First-principles data

MnSn2 (manganese distannide) in I4/mcm; r2SCAN, quasi-harmonic to first order; r²SCAN orientation-averaged coefficient of linear thermal expansion at room temperature 24.4 ppm/°C; mode-averaged Grüneisen parameter at room temperature calculated with the r²SCAN functional 2.06; isochoric temperature derivative of pressure at room temperature from r2SCAN 3.94 MPa/K
In2Zn2O5 in Cm; r²SCAN; theoretical electronic band gap 1.29 eV [measured: In2Zn2O5 (phase not stated): band gap 2.9 eV (3.6e+20 carriers per cm³)]
Ni5Os2 in C2/c, (31-2) surface, no spin; r²SCAN; γ_surf 2.62 J m⁻²
SnLa2O2 in I4/mmm; r2SCAN+rVV10; shear modulus μ 34 GPa; modulus of elasticity 85 GPa
SrP3 in C2/m; r²SCAN; shear modulus μ 30 GPa; modulus of elasticity 74 GPa
ordered CdSe0.5S0.5 in Pna21, temperature: 600, bands: hse06, carriers: electrons, doping: 19; AMSET without the carriers' screening of phonons (r2SCAN's bands fitted to HSE06's, with spin-orbit coupling); thermoelectric power from AMSET for 10¹⁹ electrons/cm³ at 600 K -159 μV/K; peak n-type thermoelectric power factor S²σ at 600 K from AMSET 3.4 μW/(cm K²); AMSET-calculated best-axis power factor (PF) at 600 K, maximized over electron concentration 3.6 μW/(cm K²); n-type power factor anisotropy at 600 K (AMSET, best-axis peak over worst-axis value at the same doping) 1.1; zT_max (n-type, 600 K, assumed κ_lat) 0.17
Mg4RbP3 in P4/mmm; phonons at Γ and the response to a field (r2SCAN+rVV10); static relative permittivity supplied to AMSET 12.1; effective polar optical phonon energy 22 meV
Bi5Pd3Sr2 in Cmc21; r2SCAN+rVV10; magnetic moment per atom 0.00 μB per atom
GaCu2BSe4 in I-4; r2SCAN with the gap of HSE06, with independent particles; imaginary part of the film's refractive index at 193 nm 1.94; 193 nm refractive index (RI) of the film 2.64
SnHfO4 in Cmmm; r2SCAN+rVV10, without spin-orbit coupling, over all directions; electron band mass 0.37 m₀
Cu3PSe2S2 in C2; r²SCAN; magnetic moment per atom 0.00 μB per atom
MoCoSi in Pnma; GGA-PBEsol; ΔH_f -0.55 eV/atom
Ag2CaO4 in I41/a; r2SCAN+U; bulk modulus 111 GPa
cubic magnesium germanide; HSE; a-axis lattice thermal conductivity at room temperature (BTE, HSE06) 9.50 W/m-K; lattice thermal conductivity along the b axis at room temperature from the Boltzmann transport equation with HSE06 9.50 W/m-K; HSE06 lattice thermal conductivity κ_lat in the c direction at room temperature from the phonon Boltzmann equation 9.50 W/m-K; MFP below which phonons contribute 50% of κ_lat at room temperature (HSE06, BTE) 14.4 nm; directionally averaged lattice thermal conductivity κ_L of the isotopically pure crystal at room temperature from the HSE06 phonon BTE 10.09 W/m-K; four-phonon scattering fraction for heat-carrying phonons at room temperature (BTE, HSE06) 7.4 % [measured: thermal conductivity 6.28 W/(m K) (300 K, measured total), thermal conductivity 6.6 W/(m K) (antifluorite, lattice part)]
Nd2C2S in C2/c; HSE (remark: 4f levels left out); theoretical electronic band gap 0.00 eV
Sc3YO6 in P21/m; Boltzmann equation in the hybrid HSE06; HSE06 BTE fraction of phonon thermal conductivity arising from intermode tunneling at room temperature 10.98 %; max-to-min anisotropy ratio of the phonon thermal conductivity at room temperature from HSE06 BTE calculations 1.91; κ_L along the lowest-κ direction at room temperature (HSE06, BTE) 4.57 W/m-K; mean ratio of phonon linewidth to phonon frequency at room temperature from the Boltzmann equation with HSE06 force constants 1.89 %; HSE06-BTE ⟨κ_l⟩ at room temperature 6.34 W/m-K; average lattice thermal conductivity at room temperature for a grain size of 20 nm (HSE06) 3.62 W/m-K
NiTa2As in P21/m; r2SCAN+rVV10; shear modulus μ 104 GPa; modulus of elasticity 272 GPa
MgCrO4 (magnesium chromate) in Cmcm, (011) slab, spin-restricted; r2SCAN+rVV10; γ_surf 0.70 J m⁻²
AlInO3 in P63/mmc; a model fitted to full electron-phonon transport (PBEsol, on bands fitted to HSE06's); highest direction-averaged hole power factor (PF), modeled by a fit to full matrix elements 12 μW/(cm K²); optimized power factor S²σ for electron doping (directional mean, model calibrated on full matrix elements) 5.2 μW/(cm K²)
Sr2GaTaO6 (strontium gallium tantalate) in I4/m; r²SCAN; theoretical Kane energy at the minimum direct band gap 0.00 eV
InSbSe4 in P2/m; r2SCAN+rVV10; ρ_calc 5.87 g cm⁻³; formation energy with respect to competing phases 69 meV/atom; atomisation energy per atom 3.03 eV/atom; D(E_F) 0.11 per eV per atom
AlRhSc2 in P4/mmm; anisotropic Eliashberg theory in r2SCAN; anisotropic Eliashberg T_c (r2SCAN, with any spin-orbit correction) 5.4 K
double perovskite Ba2MnWO6 in Fm-3m; Meep, on r2SCAN+U with the gap of HSE06; WGP extinction ratio at 248 nm 12.6 dB; WGP transmittance at 248 nm 62 %
ordered CuGaTe1.5S0.5 in C2, temperature: 300; Boltzmann equation in PBEsol; mean κ_L at room temperature (BTE, PBEsol) 8.24 W/m-K; PBEsol Boltzmann-transport lattice thermal conductivity κ_l along the lowest-κ direction at room temperature 8.08 W/m-K; PBEsol-BTE phonon thermal conductivity anisotropy factor (maximum/minimum) at room temperature 1.05; average fractional linewidth Γ/ω at room temperature from the phonon BTE with PBEsol force constants 1.18 %; interband tunnelling share of κ_lat at room temperature (Boltzmann equation, PBEsol functional) 0.73 %
GdInO3 in P63cm, temperature: 400; Boltzmann equation in PBEsol; average fractional linewidth Γ/ω at T = 400 K from the phonon BTE with PBEsol force constants 2.81 %; interband tunnelling share of κ_lat at 400 K (Boltzmann equation, PBEsol functional) 6.99 %
TlCa3N in Pm-3m; rev-vdW-DF2; magnetic moment per atom 0.00 μB per atom
Be2Si2Sb3P in C2; r²SCAN; cell volume per atom 22.4 Å³/atom
Mg3NiO4 in Pm-3m; r2SCAN+U with independent particles and r2SCAN+U's gap, where absorption reaches 1 per μm (remark: by direct transitions alone, 0.40 eV above the indirect gap); photon energy at α = 1 × 10⁴ cm⁻¹ 4.30 eV
Ga6Mn2Hf3 in Pmmn; r²SCAN; cell volume per atom 16.5 Å³/atom [measured: volume 16.38 Å³/atom (diffraction)]
Ti3PbO7 in P21/m; HSE; theoretical electronic band gap 3.31 eV
SnAg3Te3 in R-3; r2SCAN+rVV10; cell volume per atom 26.9 Å³/atom
Li5Ni2P3O12 in P-1; r2SCAN+U; bulk modulus 96 GPa